DFT results

DFT (PBE) gives matlockite-type BaFI [P4/nmm] (-2.25% uniaxial strain along [110]) a volume of 31.2 Å³/atom. Measurements on unstrained BaFI (P4/nmm) find a volume of 28.74 Å³/atom (diffraction).
SevenNet-l3i5 (machine-learned potential) predicts that SiTiN2 [R-3m] has a lowest optical phonon at the zone centre (negative if imaginary) of 235.3 cm⁻¹.
DFT (PBE) gives TiSi2O6 [C2] (+1.5% biaxial strain in the (001) plane) an energy relative to the unstrained cell of 1.460 meV/atom and a mean in-plane stress, positive in tension of 1.030 GPa.
rSCAN gives WTaC2 [P4/mmm] a volume of 10.7 Å³/atom.
WC predicts that HfZr3C2N2 [Cm] has a computed band gap of 0.00 eV.
DFT (LDA) gives Pb2HfZrO6 (lead hafnium zirconium oxide) [P4/mmm] a formation energy of -2.86 eV/atom.
DFT (PBE) predicts that a sheet of GeS (+3% biaxial strain in its plane) has an energy relative to the unstrained cell of 8.402 meV/atom and a mean in-plane stress, positive in tension of 1.156 N/m.
MACE-MPA-0 (machine-learned potential) gives SnZnO2 (tin zinc oxide) [R-3m] a volume of 13.2 Å³/atom.
HSEsol gives CuBiNF [P3m1] (on the lattice of CuInNF) a computed band gap of 0.52 eV.
DFT (LDA) gives Cd2Si2S3Te3 [C2/m] (remark: doubtful) a density of states within about 0.2 eV of the Fermi level of 0.325 states/eV per atom.
DFT (PBE) predicts that GeSiCSn [P3m1] has a density of states within about 0.4 eV of the Fermi level of 0.184 states/eV per atom.
DFT (PBE) gives cubic perovskite barium titanium oxide a formation energy of -3.08 eV/atom. In experiments on BaTiO3 (P4mm), the formation enthalpy is -394.8 kcal/mol.
PET-OMAD-S (machine-learned potential) gives ordered Sc0.6In0.4N [R-3m] a volume of 11.7 Å³/atom.
DFT (PBE) predicts that Ag2InGaS4 (silver indium gallium sulfide) [I-4] (at 4 GPa) has a change in volume of -5.935 %.
AM05 gives MnCoTe2S2 [Pm] a density of states within about 0.2 eV of the Fermi level of 0.712 states/eV per atom, a spin polarisation near the Fermi level of 19.57 % and a largest spin moment on one atom of 2.173 μB.
DFT (PBEsol) predicts that ordered W0.5Mo0.5 [Cmme] (-0.8% biaxial strain in the (001) plane) has a volume of 15.4 Å³/atom.